{"formula": "hexagonal GaBNP", "sg": "P-6m2", "case": "-2.4% (0001) biaxial strain", "xc": "PBE+D3(BJ)", "average volume per atom [Å³ per atom]": 14}
{"formula": "alpha-PbF2", "sg": "Pnma", "case": "+1.2% biaxial strain in the (001) plane", "expt.": "unstrained PbF2 (phase not stated): band gap = 5.8 eV (300 K)", "xc": "PBE0@PBE", "calculated E_gap [eV]": 6.3}
{"formula": "orthorhombic mercury selenide HgSe", "sg": "Cmcm", "expt.": "HgSe (F-43m): band gap = 0.0 eV (zero-gap material)", "xc": "WC", "calculated E_gap [eV]": 0.0}
{"formula": "face-centered cubic Ru", "expt.": "Ru (P63/mmc): shear modulus = 176 GPa, Young's modulus = 414 GPa (static)", "xc": "GGA-PBE", "electronic DOS in a window of about ±0.2 eV centered on the Fermi energy [states/eV per atom]": 1.114, "average vF [10⁵ m/s]": 6.648, "G_Hill [GPa]": 183.1, "Hill Young's modulus EH [GPa]": 458.0, "elastic tensor component C11 [GPa]": 468.0, "elastic tensor component C12 [GPa]": 225.3}
{"formula": "monoclinic InGa2BN4", "sg": "Pm", "xc": "GGA-PBE", "average volume per atom [Å³ per atom]": 11}
{"formula": "cubic Zr6Co7Al16 intermetallic", "sg": "Fm-3m", "case": "uniaxial strain ∥ [001]: -0.5%", "xc": "PET-MAD-S 1.6 (machine-learned potential)", "average volume per atom [Å³ per atom]": 15}
{"formula": "rhombohedral lanthanum yttrium oxide LaY3O6", "sg": "R3", "case": "-1.2% (0001) biaxial strain", "xc": "PET-OMat-S (machine-learned potential)", "elastic strain energy [meV atom⁻¹]": 3.569, "mean in-plane stress σ∥ (positive = tensile) [GPa]": -2.970}
{"formula": "wurtzite ZnSe", "sg": "P63mc", "case": "+2.4% (10-10) biaxial strain", "expt.": "unstrained ZnSe (zinc blende, F-43m): highest zone-centre phonon = 205 cm⁻¹ (powder, 300 K, Raman scattering)", "xc": "GGA-PBE", "remark": "without LO-TO splitting", "top zone-centre optical mode [cm^-1]": 192}